[DFT-PBEsol] Si (space group Ia-3, cubic), -2% (001) biaxial strain (remark: metallic, and in good metals electrons carry most of the heat; the lattice part leaves out scattering by electrons, so may be too high): softest optical mode frequency at q = 0 (negative if unstable) = 141.0 cm^-1, mean κ_lat (T = 300 K) = 7.589 W m⁻¹ K⁻¹, orientation-averaged phonon thermal conductivity at 300 K for isotopically pure material = 7.649 W m⁻¹ K⁻¹ [experimental value: unstrained Si (Ia-3): thermal conductivity = 20 W/(m K) (polycrystal, 300 K, measured total)]
[vdW-DF] Cu1 Ga2 Li1 Se4 (space group I-4, tetragonal), +0.75% [110] uniaxial strain: volume per atom = 25.0 Å³ per atom
[hybrid DFT (HSE06)] Nb4B2SnSe (space group P-6m2): bulk modulus K = 174 GPa
[DFT (r2SCAN)] Au3 Se4 V1 (space group P-43m, cubic), biaxially strained by +1.5% in the (110) plane, cell otherwise fixed: softest optical mode frequency at q = 0 (negative if unstable) = 25.90 cm^-1
[DFT (r2SCAN)] Cd1 Mg1 Se3 Zn1 (space group P1, triclinic): E_f = -1.02 eV atom⁻¹
[AM05] ZnMoN2 (space group P63/mmc), -0.5% biaxial strain in the (0001) plane: volume per atom = 9.6 Å³ per atom
[BEEF-vdW] Ag2 Au1 In1 (space group I-4m2, tetragonal): theoretical energy gap = 0.00 eV
[hybrid DFT (HSE06)] Al1 In1 Ra1 Te4 (space group I222, orthorhombic), -1.2% [100] uniaxial strain: maximum distance from Ra to its first-shell neighbors = 3.727 angstrom, avg. transverse strain εT = 0.317 %
[DFT-PBEsol] LiC₂HO₂ (space group P-1, triclinic), +3% [100] uniaxial strain: softest optical mode frequency at q = 0 (negative if unstable) = 102.5 cm^-1, mean electronic dielectric constant ε∞ = 2.752, static refractive index n(0) averaged over directions = 1.659
[DFT (r2SCAN)] Cr7 Ge1 (space group Pm-3, cubic), -0.5% (001) biaxial strain: volume per atom = 11.6 Å³ per atom
[N12-SX] Ge1 Si2 (space group Imma, orthorhombic), pressurized to 4 GPa: theoretical Eg (direct) = 1.635 eV
[LC-ωPBE] Cl1 Cs1 H1 Rb1 (space group R3m, rhombohedral), +0.8% (0001) biaxial strain: theoretical energy gap = 9.39 eV